Simulation summary

r2SCAN+U predicts that NaMnO2 (Pmmn) has an OH adsorption free energy of 1.16 eV, an OER overpotential of 0.81 V, a ΔG_O* − ΔG_OH* of 2.04 eV and an abs(ΔG_O* − ΔG_OH* − 1.6 eV) of 0.44 eV.
r2SCAN, with faces that a learned potential relaxed and DFT didn't gives CoLaY₂ (Pnma) an E_form of a 5 nm particle from MLFF-relaxed slabs not re-relaxed in DFT of 0.194 eV per atom.
r²SCAN predicts that B₂Pd₁₃(131) surface (P1̄) has an E_surf of 1.65 J m-2.
r²SCAN gives V₉Zn (Cmmm) (remark: the magnetic order is undecided) a maximum local moment m_max of 0.39 Bohr magnetons, a saturation magnetisation μ_0M_s of 0.00 T, an abs((N_↑ − N_↓)/(N_↑ + N_↓)) at E_F of 0.00 % and an E(lowest non-FM order) − E(FM) of 0.0 meV per magnetic atom.
PBEsol gives GeY₂ (P6̄2m) a bulk modulus of 67 GPa.
r2SCAN+rVV10 predicts that Ba₃P₁₄ (P2₁/c) has a cell volume per atom of 25.0 Å^3/atom. Experimentally, Ba3P14 (P21/c) has a volume of 24.94 Å³/atom (diffraction).
r²SCAN predicts that As₄Th₃Y (Pm3̄m) has a formation energy of -1.65 eV per atom.
r²SCAN predicts that CuGaHg₂Se₄ (I4̄) has a bulk modulus of 59 GPa.
r2SCAN+rVV10 predicts that GaSc₄Te (Pnma) has an elongation of the equilibrium crystal habit of 1.15, a flatness of the minimum-surface-energy crystal shape of 1.15, a relative area of the most exposed facet family in the Wulff construction of 32 %, a mean specific surface energy of the Wulff polyhedron of 1.21 J m-2, a nanoparticle formation energy (size 5 nm) of -0.539 eV per atom and a sphericity of the Wulff shape of 0.95.
r²SCAN gives NiSiW(210) surface (Pnma) (nonmagnetic calculation) an E_surf of 2.35 J m-2.
HSE06 predicts that orthorhombic O₃PbSr has a calculated band gap E_g of 1.38 eV. Measurements on it find a band gap of 1.76 eV (optical).
r²SCAN gives HSbZr(001) surface (P4/nmm) an E_surf of 0.56 J m-2.